At the r2SCAN+rVV10 level, a (11-20)-oriented titanium arsenide surface (space group P63/mmc) (d_slab = 7.3 Å) shows a calculated band-gap energy of 0.0 eV.
At the DFT-LDA level, a (11-20) film of MgAl2 (about 7 Å thick ({110} on the underlying cubic axes)) shows a calculated band-gap energy of 0.0 eV.
At the DFT-LDA level, a 2D slab of Sn2SSe (space group Amm2) (4-layer slab) shows a calculated band-gap energy of 0.4 eV.
At the HSE06 hybrid DFT level, the (11-20) surface of CdHgTe2 (space group P3m1) (9.2 Å film) shows a calculated band-gap energy of 1.8 eV.
At the HSE06 hybrid DFT level, sodium lanthanum oxide (space group I41/amd) shows a calculated band-gap energy of 4.6 eV.
At the DFT (PBE) level, MnV3 (space group Cmmm) shows a calculated band-gap energy of 0.0 eV.
According to DFT (PBE), HfGeW2O10 (space group Pmm2) (remark: doubtful: the gap is so narrow that the bands may be crossed or inverted) has a calculated band-gap energy of 0.1 eV.
At the GW (G0W0@PBE) level, AlGaO3 (space group R-3) shows a calculated band-gap energy of 6.4 eV. Experiment gives AlGaO3 (alloy, R-3c) a band gap of 6.45 eV (film, XPS energy-loss onset).
At the DFT (PBE) level, AgZrGe (space group I4/mmm) shows a calculated band-gap energy of 0.0 eV.
At the HSE06@PBE level, a (11-20)-oriented AlGaAs2 surface (space group P3m1) (d_slab = 10.1 Å) shows a calculated band-gap energy of 1.9 eV.
At the HSE06@PBE level, a (010)-oriented AlGaIn2As4 surface (space group Cm) (d_slab = 6.2 Å) shows a calculated band-gap energy of 0.9 eV.
According to DFT (PBEsol), a (11-20)-oriented strontium disilicide surface (space group P-3m1) (d_slab = 4.0 Å) has a calculated band-gap energy of 0.0 eV. In the lab, bulk SrSi2 (P4132) shows a band gap of 0.04 eV (infrared optical conductivity).
According to HSE06 hybrid DFT, ScLuSiGeO7 (space group P1) has a calculated band-gap energy of 6.4 eV.
At the HSE06 hybrid DFT level, beta-GaSe (space group P63/mmc) shows a calculated band-gap energy of 1.7 eV. Measurements on it find a band gap of 2.0 eV.
According to optB88-vdW, a (11-20)-oriented SnPbTe3 surface (space group R3m) (d_slab = 8.7 Å) (remark: doubtful: the gap is so narrow that the bands may be crossed or inverted) has a calculated band-gap energy of 0.1 eV.
At the r2SCAN+rVV10 level, AlGa2InSb4 (space group Ima2) shows a calculated band-gap energy of 0.5 eV.
According to DFT (PBE), the (010) surface of Cd3HgS2Se2 (space group Cm) (6.5 Å film) has a calculated band-gap energy of 1.6 eV.
According to HSEsol, a (100)-oriented FeMgF4 surface (space group Cmmm) (d_slab = 10.0 Å) has a calculated band-gap energy of 2.2 eV.
At the DFT (PBEsol) level, Cu4Zr3Si2 (space group P-62m) shows a calculated band-gap energy of 0.0 eV.
According to r2SCAN+D3(BJ), In4Al3GaP4As4 (space group P1) has a calculated band-gap energy of 1.5 eV.
At the HSE06@PBE level, a (11-20)-oriented Cd2MgO3 surface (space group P3m1) (d_slab = 5.1 Å) shows a calculated band-gap energy of 2.5 eV.
According to DFT-LDA, a (11-20)-oriented CdPbSeTe surface (space group R3m) (d_slab = 8.5 Å) has a calculated band-gap energy of 0.8 eV.
At the DFT (PBEsol) level, the (10-10) surface of Ca3Ag3P2As (space group P-62m) (12.1 Å film) shows a calculated band-gap energy of 0.0 eV.
According to PBE+D3(BJ), a 2D slab of RhTiCl6 (space group C2) (1-layer) (remark: doubtful: the gap is so narrow that the bands may be crossed or inverted) has a calculated band-gap energy of 0.1 eV.
At the GLLB-SC level, lonsdaleite silicon shows a calculated band-gap energy of 0.8 eV. Experiment gives it a band gap of 1.2 eV (4-layer polytype, optical transmission).
According to DFT (PBEsol), Cd2P3 (space group C2/m) has a calculated band-gap energy of 0.0 eV.
At the HSE06@PBE level, skippenite (Bi2Se2Te) (space group R-3m) shows a calculated band-gap energy of 0.9 eV. Measurements on Bi2Se2Te (alloy, R-3m) find a band gap of 0.25 eV (ARPES at 10-80 K).
At the rSCAN level, a (10-10)-oriented wurtzite gallium phosphide surface (space group P63mc) (d_slab = 13.3 Å) shows a calculated band-gap energy of 1.6 eV. In the lab, GaP (P63mc) shows a band gap of 2.19 eV (nanostructure, film, 10 K, photoluminescence excitation).
At the DFT (PBE) level, a (100)-oriented GeSiN2O surface (space group P21) (d_slab = 9.7 Å) shows a calculated band-gap energy of 2.8 eV.
According to HSE06 hybrid DFT, hexagonal tungsten disilicide has a calculated band-gap energy of 0.5 eV. Experiment gives WSi2 (hexagonal, P6222) a band gap of 0.4 eV (film, from temperature dependence of resistivity, resistivity versus temperature).
At the r2SCAN+rVV10 level, thortveitite-type cadmium pyrovanadate shows a calculated band-gap energy of 2.8 eV.
According to r2SCAN+rVV10, PtSnSe4 (space group C2/m) has a calculated band-gap energy of 0.5 eV.